DFT results

Calculations on RhTaO<sub>4</sub> (#109) with r2SCAN meta-GGA yield a theoretical electronic band gap of 1.32 eV.
Calculations on WMn<sub>2</sub> (#227) with DFT (PBE) yield a formation enthalpy of -0.04 eV/atom.
Calculations on NaVMoO<sub>6</sub> (#8) with r2SCAN meta-GGA yield a compression modulus of 59 GPa.
With r2SCAN+rVV10, we obtain for Pb2SeF2 (P-3m1) a ρ of 8.08 g/cm^3, a ΔE vs. competing phases of 58 meV/atom and a cohesive energy of the solid of 3.90 eV/atom.
With r2SCAN meta-GGA, we obtain for VWF<sub>6</sub> (#148) a max. atomic moment of 2.06 μ_B, a magnetic polarization J of 0.54 T, an abs((N_↑ − N_↓)/(N_↑ + N_↓)) at E<sub>F</sub> of 100 % and an energy of the lowest non-ferromagnetic order relative to the ferromagnetic state of 10 meV per magnetic atom.
Calculations on Li<sub>3</sub>SbO<sub>4</sub> (lithium orthoantimonate) (#2) with r2SCAN meta-GGA yield a modulus of rigidity (G) of 51.5 GPa and a Young's modulus of 122 GPa.
Calculations on KBaNbO<sub>4</sub> (#164) (no spin) with r2SCAN meta-GGA yield a ρ of 4.08 g/cm^3 and a cohesive energy of the solid of 5.78 eV/atom.
Calculations on ZrTiO4 (P2/c) with HSE06 hybrid DFT yield a formation enthalpy of -3.37 eV/atom. In experiments on ZrTiO4 (alloy, Pbcn), the formation enthalpy is -2024 kJ/mol (298 K, oxide-melt solution calorimetry).
Calculations on LiMnVO<sub>4</sub> (#24) with r2SCAN+U yield a formation enthalpy of -2.35 eV/atom.
With r2SCAN+rVV10, we obtain for NaCaAs (#189) an atomic volume of 23.9 Å³ per atom.
Calculations on BaCuSi<sub>2</sub>O<sub>6</sub> (Han purple) (#63) with r2SCAN meta-GGA yield an atomic volume of 14.9 Å³ per atom. When BaCuSi2O6 (I41/acd) is measured, the volume is 14.07 Å³/atom (293 K, diffraction).
Calculations on Cs<sub>2</sub>Cr<sub>2</sub>Cl<sub>5</sub>F (#9) with r2SCAN+U+rVV10 yield a max. atomic moment of 3.10 μ_B, a magnetic polarization J of 0.00 T and an energy of the lowest non-ferromagnetic order relative to the ferromagnetic state of -12 meV per magnetic atom.